compound; space group; system; method; remark; result; experiment
W₃MoSe₆Te₂; P3m1; +0.75% biaxial strain parallel to (0001); GLLB-SC; doubtful; CBM effective mass 0.57 m₀; -
Ge2Sb2Se2Te3; Cm; +0.5% uniaxial strain along [100]; DFT (PBEsol); -; computed bandgap energy 0.00 eV; -
elpasolite Cs₂NaScCl₆; -; -; PET-MAD-S 1.6 (machine-learned potential); -; "polycrystalline longitudinal sound velocity 3.687 km/s; shear sound speed (polycrystalline) 2.193 km/s; Debye temperature (elastic) 235.6 K"; -
SiC; P6₃mc; +0.5% biaxial strain parallel to (0001); PET-OMat-S (machine-learned potential); -; "energy difference ΔE with respect to the unstrained lattice 0.928 meV atom⁻¹; direction-averaged in-plane stress σip (positive for tension) 2.803 GPa"; -
Pt3Pd2Ni2; R3m; on the lattice of Co3Pd2Ni2; DFT (PBE); -; "electronic DOS in a window of about ±0.2 eV centered on the Fermi energy 1.383 states/eV per atom; spin polarization around the Fermi energy -39.46 %; maximum atom-resolved spin moment 0.788 μ_B"; -
spinel Mg₂VO₄; -; [001]–[110] shear strain: +2.4%; DFT (LDA); -; "average nearest-neighbor distance 1.871 angstrom; d_min(V–first shell) 1.796 angstrom; longest center-to-vertex distance in the V coordination polyhedron 1.804 angstrom"; -
MgNi₂O₃; P3̄m1; -; DFT (PBEsol); -; "isotropic shear modulus μ (Hill approximation) 94.23 GPa; modulus of elasticity (Hill average) 243.8 GPa; c11 324.1 GPa; c12 133.5 GPa; c13 141.2 GPa; c33 295.6 GPa"; -
Li₂TiWO₆; P4/mmm; -; DFT (r2SCAN); doubtful; CBM effective mass 0.29 m₀; -
B2 CoFe; -; biaxially strained by -3% in the (001) plane, cell otherwise fixed; DFT (PBEsol); doubtful; energy difference ΔE with respect to the unstrained lattice 31.34 meV atom⁻¹; -
In2AlN3; I-4m2; -; DFT (PBE); -; "isotropic shear modulus μ (Hill approximation) 67.79 GPa; modulus of elasticity (Hill average) 175.6 GPa; c11 257.4 GPa; c12 54.26 GPa; c13 117.5 GPa"; -
NbWS₃Se; P3m1; -; DFT (LDA); -; formation energy per atom -1.02 eV atom⁻¹; -
wurtzite GaN; -; -; DFT (LDA); without LO-TO splitting; top zone-centre optical mode 699 cm-1; highest zone-centre phonon 692 cm⁻¹ (300 K, inelastic x-ray scattering)
Al₅InAs₃P₃; P1; -; DFT (PBEsol); -; average volume per atom 22.4 A^3/atom; -
SnWS₄; P2/m; using the SnWSe₄ cell parameters; rev-vdW-DF2; -; "average nearest-neighbor distance 2.472 angstrom; average of the 3 shortest interatomic distances from the S site 2.597 angstrom"; -
HfSi4CGe4; R3m; -; DFT (PBE); -; "unit cell dimension a 3.742 angstrom; c 48.96 angstrom; calculated density 4.978 g/cm3; average nearest-neighbor distance 2.274 angstrom"; -
BaSiN2; R3m; -; PBE+D3(BJ); -; average volume per atom 15.7 A^3/atom; BaSiN2 (Cmce): volume 15.09 Å³/atom (150 K, diffraction)
Mn2CoNiSb2; R3m; +1.6% biaxial strain in the (11-20) plane, other dimensions held; DFT (PBE); -; magnetic moment per atom 1.17 μB per atom; -
AlSb; F-43m; +3% biaxial strain in the (111) plane, other dimensions held; DFT (PBEsol); doubtful; "mean electronic dielectric constant ε∞ 12.95; polarization-averaged long-wavelength refractive index 3.599"; "unstrained AlSb (F-43m): refractive index 3.18; unstrained AlSb (cubic, F-43m): electronic permittivity 9.88"
Si₃C₂; Imm2; -; DFT (PBE); -; computed bandgap energy 0.00 eV; -
CuAu-ordered CuInTe₂; P4̄m2; -; DFT (LDA); -; formation energy per atom -0.23 eV atom⁻¹; CuInTe2 (I-42d): formation enthalpy -107.1 kJ/mol
SrLuNi₂O₅; Pmma; -; PBE+U; -; average volume per atom 12.1 A^3/atom; -
YSc₂GaN₄; I4/mmm; -; revPBE; -; formation energy per atom -1.14 eV atom⁻¹; -
YAgOTe; P3m1; -; MACE-MPA-0 (machine-learned potential); doubtful: it relaxed to a cell whose proportions differ from the given one's by over 8%; "c44 8.35 GPa; polycrystalline Poisson's ratio ν (Hill average) 0.415; polycrystalline longitudinal sound velocity 3.403 km/s; shear sound speed (polycrystalline) 1.299 km/s; Debye temperature (elastic) 153.2 K"; -
Pd₄SiGe₃; P2₁/m; -; DFT (r2SCAN); -; average volume per atom 15.8 A^3/atom; -